DFT results

CHGNet 0.3.0 (machine-learned potential) predicts that Al5B20C2N23 [P1] (close pair) has an interaction energy of the pair (negative for attraction) of -0.598 eV.
DFT (LDA) predicts that the (10-10) surface of Nb2Ru [P-3m1] (11.7 Å film) (remark: doubtful: it includes the strain energy of another functional's geometry) has a surface energy of 2.9 J/m².
GAM predicts that C substituting for N (next to 1 Y and 5 Zr) in YZr2N3 [I4/mmm] (1 in 15) has a substitution energy of 1.3 eV.
DFT (PBEsol) predicts that the (110) face of Pd5Ag4Zn [P4/mmm] (4.0 Å film) has a work function of 4.9 eV.
DFT (PBEsol) gives the (010) face of CaCuIn2 [Cmcm] (16.0 Å film) a calculated band gap of 0.0 eV.
SCAN+rVV10 gives ordered Mg0.25Cd0.5Zn0.25Te0.25S0.75 [Cm] a calculated band gap of 1.5 eV.
DFT (PBEsol) gives the (110) surface of zinc-blende BP [F-43m] (9.6 Å film) an electron affinity of 5.2 eV.
r²SCAN+D3(BJ)-ATM gives a sheet of Zr2TaSe5Te [Cm] (1 layer) (remark: doubtful: it includes the strain energy of another functional's geometry) an energy of formation of -1.2 eV per atom.
DFT (PBEsol) predicts that the (010) surface of Ag2Te3 [Immm] (13.0 Å film) (remark: doubtful) has a density of states within about 0.2 eV of the Fermi level of 0.299 states/eV per atom.
hybrid DFT (HSE06) predicts that SrTa2O6 [C2/m] has a lattice constant a of 10.01 Å, a lattice constant b of 3.865 Å, a lattice constant c of 7.576 Å, a density of 6.830 g/cm³, a mean distance to the nearest neighbour of 1.943 Å and a β of the conventional cell of 115.2 °.
mTASK gives Al substituting for C in BaCN2 [R-3c] (1 in 12) a net spin moment of the cell of 1.001 μB and a largest spin moment on one atom of 0.407 μB.
SevenNet-0 (machine-learned potential) predicts that Br substituting for Se in CdAl2S3Se [P1] (1 in 5) has a substitution energy of -0.3 eV.
vdW-DF-cx predicts that RhPt2ZnO6 [Cmmm] has a density of states within about 0.4 eV of the Fermi level of 0.344 states/eV per atom and a spin polarisation near the Fermi level of -9.95 %.
mBEEF gives Zr replacing Ti (ZrTi) in Ti3NbN4 [Pm-3m] (1 in 12) a density of states within about 0.4 eV of the Fermi level of 0.430 states/eV per atom.
mBEEF predicts that the (100) face of Cs2CaClI3 [Immm] (10.7 Å film) (remark: doubtful: it includes the strain energy of another functional's geometry) has a surface energy of 0.2 J/m².
DFT (r2SCAN) predicts that the (110) surface of fergusonite LuNbO4 [C2/c] (9.3 Å film) has an electron affinity of 1.9 eV.
HSEsol gives the (100) face of ordered Si0.5Ge0.5 [Fmmm] (13.7 Å film, hydrogen-capped) a calculated band gap of 1.1 eV. Experiment gives Si0.5Ge0.5 (alloy, amorphous) an optical gap of 1.45 eV (film, hydrogenated a-Si,Ge:H, about 50 at.% Ge, glow discharge, Tauc plot).
DFT (PBEsol) predicts that the (101) surface of RhSn2 [I4/mcm] (10.6 Å film) has a density of states within about 0.2 eV of the Fermi level of 0.574 states/eV per atom.
MACE-MPA-0+D3(BJ) (machine-learned potential) predicts that a neutral O vacancy defect (VO) (site 2 of 2) in YScAs2O8 [I-4m2] (48-atom cell, from the pure elements) has a defect formation energy of 2.5 eV.
MACE-MPA-0 (machine-learned potential) predicts that a neutral Na interstitial in Rb3NaRu2O8 [P-3m1] (28-atom cell, from the pure elements) has a defect formation energy of -0.8 eV.
DFT (PBEsol) predicts that the (10-10) surface of Ti5Ta [P-62m] (17.4 Å film) has a work function of 3.3 eV.
DFT (r2SCAN) predicts that pyrite-type SnN2 has a lattice constant a of 5.087 Å. Measurements on it find a = 5.068 Å.
hybrid DFT (HSE06) predicts that the (110) face of LaRhGe [I41md] (4.6 Å film) has a work function of 3.1 eV.
r²SCAN+SOC predicts that Ca2BiSb [R3m] (remark: doubtful: it includes the strain energy of another functional's geometry) has an energy of formation of -0.9 eV per atom.
DFT (PBEsol) predicts that a neutral Mg vacancy defect (VMg) (site 1 of 2) in ordered MgHf0.5Zr0.5Rh2 [P4/mmm] (32-atom cell) has a density of states within about 0.4 eV of the Fermi level of 0.297 states/eV per atom.
r²SCAN+rVV10 predicts that Cr replacing Pt (CrPt) (site 2 of 2) in HfSnPt2Se8 [P2/m] (1 in 4) (remark: doubtful: the moment doesn't fit the electron count, so bands are partly filled on this k-mesh) has a net spin moment of the cell of 2.885 μB and a largest spin moment on one atom of 2.971 μB.
N12 predicts that ordered Mg0.5Hg0.5Te [I-42d] has a lowest optical phonon at the zone centre (negative if imaginary) of 28.90 cm⁻¹.
AM05 gives a neutral Nb vacancy in NbWTi2C4 [R-3m] (32-atom cell) a density of states within about 0.4 eV of the Fermi level of 0.307 states/eV per atom.
DFT (LDA) gives a neutral H interstitial in La2Rh3Zn [R-3m] (24-atom cell, from the pure elements) (remark: doubtful: it includes the strain energy of another functional's geometry) a defect formation energy of -0.6 eV.
DFT (r2SCAN) gives Ru replacing Fe (RuFe) in FeNiGa2 [P4/mmm] (1 in 8) a density of states within about 0.4 eV of the Fermi level of 0.480 states/eV per atom, a spin polarisation near the Fermi level of -25.63 %, a net spin moment of the cell of 15.15 μB and a largest spin moment on one atom of 2.592 μB.
AM05 predicts that a neutral In vacancy defect (VIn) (site 1 of 3) in ordered In0.375Ga0.625P0.875As0.125 [Pmm2] (32-atom cell) (remark: doubtful) has a calculated widest gap near the Fermi level of 0.808 eV.
HISS+SOC gives La2PbI2 [P-3m1] a calculated band gap of 0.2 eV.